kingite (Al3(PO4)2F3·7H2O): theory against experiment

Volume
- calculated, r²SCAN+rVV10: 8.46 Å³/atom
- experiment: 8.72 Å³/atom (diffraction)